Computed values

With r²SCAN, we obtain for Zr2MoSi2 in P4/mbm an interband ε2 (0.5 eV) of 55, an interband ε2 (0.75 eV) of 39, an interband ε2 (1 eV) of 33, an interband ε2 (1.25 eV) of 35, an interband ε2 (1.5 eV) of 31 and an interband ε2 (2 eV) of 22.
Calculations on C5H4CoNO3P in P21/c with r²SCAN+rVV10 yield a mean electron effective mass of 5.00 m_e.
With r²SCAN+rVV10, we obtain for Ag(C$_8$H$_6$ON$_4$S)(PF$_6$) in No. 8 a volume of 10.5 Å³/atom. In the lab, it shows a volume of 11.28 Å³/atom (273 K, diffraction).
With r²SCAN, we obtain for AuRuF$_6$ in No. 148 an effective density of valence states at 300 K of 2.8e+20 per cm³, a distance to the next valence band of its spin of 0.00 eV and a distance to the valence top of the other spin of 0.32 eV.
Calculations on Sc$_2$CuGa$_3$ in No. 25 with r²SCAN yield an electrons per atom (filled shells, Sc 3d) of 1.9, a band centre from the Fermi level (filled shells, Sc 3d) of -1.90 eV, an electrons per atom (filled shells, Cu 3d) of 9.7, a band centre from the Fermi level (filled shells, Cu 3d) of -3.40 eV, an electrons per atom (filled shells, Ga 4s) of 1.1 and a band centre from the Fermi level (filled shells, Ga 4s) of -7.02 eV.
Calculations on Y$_8$BTe$_4$Se$_3$ in No. 166 with r²SCAN+rVV10 yield an electrons per atom (filled shells, Te 5p) of 4.6, a band centre from the Fermi level (filled shells, Te 5p) of -4.01 eV, an electrons per atom (filled shells, Se 4p) of 4.6 and a band centre from the Fermi level (filled shells, Se 4p) of -5.11 eV.
Calculations on V6SnGe in Amm2 with r²SCAN yield a states at the Fermi level per eV per atom of its element (V 3d) of 0.89, a states at the Fermi level per eV per atom of its element (Sn 5s) of 0.008, a states at the Fermi level per eV per atom of its element (Sn 5p) of 0.12, a states at the Fermi level per eV per atom of its element (Ge 4s) of 0.010 and a states at the Fermi level per eV per atom of its element (Ge 4p) of 0.12.
With r²SCAN, we obtain for PaMnFeP$_2$ in No. 119 a mean interband ε2 from 800 to 2500 nm of 17.
With r²SCAN, we obtain for ScPtAl$_2$ in No. 63 a unscreened plasma energy of free electrons of 4.10 eV, a least unscreened plasma energy over polarisations of 3.14 eV, a lowest plasmon of 16.02 eV, a plasmonic quality −ε1/ε2 at 633 nm of 0.14, a sunlight absorbed by an opaque piece of 43 % and a daylight through a 10 nm film of 26 %.
Calculations on KFe$_2$I$_8$ in No. 12 with r²SCAN+U+rVV10 yield a mean electron effective mass of 7.30 m_e.
With r²SCAN+U, we obtain for NiFe$_2$V$_3$(PO$_4$)$_6$ in No. 1 an elastic constant (C24) of -10.3 GPa, an elastic constant (C25) of 0.7 GPa, an elastic constant (C26) of -23.3 GPa, an elastic constant (C34) of -14.4 GPa, an elastic constant (C35) of -20.1 GPa and an elastic constant (C36) of -1.5 GPa.
Calculations on Cs3Au2Br7 in I4/mmm with r²SCAN+rVV10 yield an electrons per atom (filled shells, Cs 5p) of 6.0, a band centre from the Fermi level (filled shells, Cs 5p) of -7.79 eV, an electrons per atom (filled shells, Au 5d) of 9.5, a band centre from the Fermi level (filled shells, Au 5d) of -3.77 eV, an electrons per atom (filled shells, Br 4p) of 5.5 and a band centre from the Fermi level (filled shells, Br 4p) of -2.58 eV.
Calculations on C$_3$H$_{15}$Cl$_3$MnNO$_3$P in No. 4 with r²SCAN+rVV10 shifted to the HSE06 gap yield an onset of direct absorption at 1 per μm of 6.27 eV, a computed onset above band gap of 0.92 eV, an onset of direct absorption at 10 per μm of 7.43 eV, a direct absorption at 589 nm of 0.00 per μm and an efficiency of an ideal solar cell 0.5 μm thick by direct absorption of 0.0 %.
Calculations on ZrAl$_5$ in No. 65 with r²SCAN yield a colour CIELAB (L*) of 83, a colour CIELAB (a*) of 0.00, a colour CIELAB (b*) of -2 and a colour CIELAB (C*) of 2.
With r²SCAN, we obtain for Ca$_3$Rh$_2$Ag in No. 123 a nearest neighbours (Ca–Rh) of 2.91 Å and a nearest neighbours (Ca–Ag) of 3.20 Å.
With r²SCAN, we obtain for RbAsH$_2$ in No. 59 an electron density of states mass of 0.37 m_e, an effective density of conduction states at 300 K of 5.6e+18 per cm³, a distance to the next conduction band of 0.59 eV, a hole mass of 0.74 m_e, a hole density of states mass of 0.94 m_e and an effective density of valence states at 300 K of 2.3e+19 per cm³.